Simulation summary

Q: What does PBEsol give for a two-dimensional (2D) nanosheet of S1 Se1 Sn2 (in the unit cell of Ge2SSe)?
A: The electron affinity is 3.26 eV.

Q: What does PET-OMAD-S (machine-learned potential) give for Li5PS4Cl2 [Amm2] (+0.5% biaxial strain in the (001) plane)?
A: The volume is 18.2 Å³ per atom.

Task: estimate the r2SCAN result for Cd1 Fe2 Ge1 O5 [#11].
Answer: computed gap between filled and empty bands at the mesh's k-points, which can be wider than the band gap (0 if under 0.1 eV) 0.00 eV

Q: What does rSCAN give for Al?
A: The volume is 16.0 Å³ per atom.
Measurements on it find a volume of 16.60 Å³/atom (diffraction).

Q: What does PBEsol give for Al1 C2 Nb1 Ti2 [#156]?
A: The density of states within about 0.4 eV of the Fermi level is 0.335 states/eV per atom.

Task: estimate the MACE-MPA-0 (machine-learned potential) result for Co1 Cu1 Ru1 [#156].
Answer: elastic constant C44 76.53 GPa and highest zone-centre vibration of the computed cell 225.9 cm⁻¹

Task: estimate the rVV10 result for BaZrSe3 [Pnma].
Answer: computed band gap 0.34 eV

Q: What does HSE06@PBE give for Ca2 Se1 Te1 [#166] ((10-10) in-plane biaxial strain of -2%)?
A: The computed band gap is 2.38 eV.

Task: estimate the r2SCAN result for a two-dimensional (2D) nanosheet of S6 Ti1 Zr2 (uniaxially strained in-plane by +1.2%, normal to a shortest lattice vector).
Answer: electron affinity 5.60 eV

Q: What does MACE-MPA-0 (machine-learned potential) give for Mg1 Se6 Zn5 [#146]?
A: The shear modulus (Hill average) is 22.75 GPa, the Young's modulus (Hill average) is 59.89 GPa, the elastic constant C11 is 88.28 GPa, the elastic constant C12 is 43.82 GPa, the elastic constant C13 is 32.23 GPa and the elastic constant C33 is 95.92 GPa.

Q: What does PBEsol give for Mg2CdZnS4 [Pm]?
A: The volume is 22.2 Å³ per atom.

Q: What does r2SCAN+D3(BJ) give for Cl3 K2 Na1 [#164] ((0001) in-plane biaxial strain of -2.4%)?
A: The volume is 26.3 Å³ per atom.